Simulation summary

Hg (P6/mmm, #191) by DFT-PBEsol → DOS within ~0.4 eV of EF 0.168 states/eV per atom
Co9Ta2Ti (P4/mmm, #123), at p = 5 GPa by WC → DOS within ~0.4 eV of EF 1.081 states/eV per atom
antiperovskite GaMn3C, ferromagnetically ordered by DFT-PBE → DOS within ~0.4 eV of EF 0.832 states/eV per atom, spin polarisation in the vicinity of the Fermi level -30.78 %, highest spin moment of any atom 1.257 Bohr magnetons [measured: GaMn3C (Pm-3m): ordered moment 1.8 μB (for Mn, neutron diffraction)]
delta3-MoN, +2% biaxial (0001) strain at constant perpendicular cell length by rev-vdW-DF2 → DOS within ~0.4 eV of EF 0.392 states/eV per atom
Ga2NAs (Cm, #8), (001)-plane biaxial strain: +0.5% by DFT (r2SCAN) → DOS within ~0.4 eV of EF 0.053 states/eV per atom, ΔE vs. the undeformed cell 0.449 meV per atom, mean in-plane stress (negative in compression) 0.942 GPa
Co6MgGe6 (P6/mmm, #191) by DFT (r2SCAN) → DOS within ~0.4 eV of EF 0.437 states/eV per atom
TiTa2C3 (C2/m, #12), -4.5% uniaxial deformation along [100] by DFT-PBEsol → DOS within ~0.4 eV of EF 0.291 states/eV per atom, ΔE vs. the undeformed cell 47.27 meV per atom, uniaxial stress (tension positive) -33.53 GPa
Re2W2S4TeSe3 (Pm, #6) by PBE+D3(BJ) → DOS within ~0.4 eV of EF 0.392 states/eV per atom
MgCu7S6Se2 (P3m1) by DFT (LDA) → DOS within ~0.4 eV of EF 0.718 states/eV per atom
Nb2ZrPb3O9 (P4mm, #99) by DFT (r2SCAN) → DOS within ~0.4 eV of EF 0.284 states/eV per atom
Fe (I4/mmm, #139), (110)-plane biaxial strain: -2.4% by DFT-PBEsol → DOS within ~0.4 eV of EF 1.378 states/eV per atom, highest spin moment of any atom 1.080 Bohr magnetons, ΔE vs. the undeformed cell 13.45 meV per atom, mean in-plane stress (negative in compression) -8.562 GPa [measured: unstrained Fe (γ, Fm-3m): ordered moment 0.7 μB (for Fe, neutron diffraction)]
MoW2TaSe8 (Pmm2, #25), (010)-plane biaxial strain: +1% by GFN1-xTB (tight binding) → DOS within ~0.4 eV of EF 0.285 states/eV per atom, ΔE vs. the undeformed cell 2.136 meV per atom, mean in-plane stress (negative in compression) 1.784 GPa
Fe9CoPd2 (P4/mmm) by AM05 → DOS within ~0.4 eV of EF 0.845 states/eV per atom, spin polarisation in the vicinity of the Fermi level -51.57 %, highest spin moment of any atom 2.811 Bohr magnetons
PdSeS (Pca21, #29), (001)-plane biaxial strain: +2% by DFT-PBEsol (remark: doubtful) → DOS within ~0.4 eV of EF 0.318 states/eV per atom
Ni3CoTi4Si4 (Pm, #6), +2% biaxial (001) strain at constant perpendicular cell length by DFT (LDA) → DOS within ~0.4 eV of EF 0.629 states/eV per atom, ΔE vs. the undeformed cell 13.47 meV per atom, mean in-plane stress (negative in compression) 8.174 GPa
ZrTi5N6 (C2/m), +1.5% uniaxial strain along [100], other dimensions held by DFT-PBEsol → DOS within ~0.4 eV of EF 0.417 states/eV per atom, ΔE vs. the undeformed cell 3.358 meV per atom, uniaxial stress (tension positive) 7.497 GPa
Mo2WNbS8 (P3m1, #156), under uniaxial strain of +1.5% in the [1-100] direction, other dimensions fixed by rev-vdW-DF2 (remark: doubtful) → DOS within ~0.4 eV of EF 0.186 states/eV per atom
NiPd5Co10 (Pm, #6) by r²SCAN+rVV10 → DOS within ~0.4 eV of EF 0.730 states/eV per atom, spin polarisation in the vicinity of the Fermi level -66.80 %, highest spin moment of any atom 2.103 Bohr magnetons
Mo2CoNiP2 (P-62m), at 3 GPa by RPBE → DOS within ~0.4 eV of EF 0.633 states/eV per atom
Al8Mn4Zr (I4/mmm, #139), at p = 2 GPa by LAK → DOS within ~0.4 eV of EF 0.478 states/eV per atom
MoB2 (P63/mmc, #194), at p = 8 GPa by DFT-PBEsol → DOS within ~0.4 eV of EF 0.272 states/eV per atom
NbTaS4 (P-3m1, #164) by DFT (LDA) → DOS within ~0.4 eV of EF 0.474 states/eV per atom
In3B2AlSb6 (C222, #21) by DFT-PBEsol → DOS within ~0.4 eV of EF 0.097 states/eV per atom
Hf2ZrTaSe8 (P2/m), -1% uniaxial strain along [010] by PBE+D3(BJ) (remark: doubtful) → DOS within ~0.4 eV of EF 0.273 states/eV per atom